Calculated properties

HSEsol gives RaCrSeO6 (P312) (at 6 GPa) a largest spin moment on one atom of 2.206 μB.
HSE06 gives K2MnFCl4 (P4/mmm) a largest spin moment on one atom of 3.966 μB.
r²SCAN gives Cs2NpCl6 (Fm-3m) a largest spin moment on one atom of 3.096 μB.
HSE06 predicts that ZnMnIn2F6 (Fm-3m, no. 225) (ε = -3% along [110], all other strain components zero) has a largest spin moment on one atom of 4.419 μB.
In experiments on unstrained UAu2 (P6/mmm), the ordered moment is 1 μB (for U, 2 K, magnetometry and neutron diffraction). LDA gives UAu2 (Cmmm) (+1% biaxial strain in the (001) plane) (remark: doubtful: the result may have an error that comes from the set-up or the analysis) a largest spin moment on one atom of 2.048 μB.
HSE06 gives MgV2O5 (Cmcm) (-1.2% uniaxial strain along [001]) a largest spin moment on one atom of 1.030 μB.
HSE06 predicts that CrCuRb2I6 (P-3m1, no. 164) has a largest spin moment on one atom of 3.225 μB.
HSE12s predicts that RuCaSrBaO6 (F-43m, no. 216) (remark: not the ground state) has a largest spin moment on one atom of 1.685 μB.
HSEsol predicts that Cr4LaSe8 (R-3m, no. 166) (AFM stacking of FM (10-10) layers) has a largest spin moment on one atom of 3.078 μB.
WC predicts that ZnCoSr2O2S2 (P3m1, no. 156) has a largest spin moment on one atom of 2.250 μB.
PBEsol+SOC predicts that MnNd2O4 (I4/mmm, no. 139) (at the lattice parameters of Nd2CuO4) has a largest spin moment on one atom of 3.164 μB and a largest orbital moment on one atom, in size of 2.165 μB.
LDA gives CdFe6Si (R-3m, no. 166) a largest spin moment on one atom of 2.445 μB.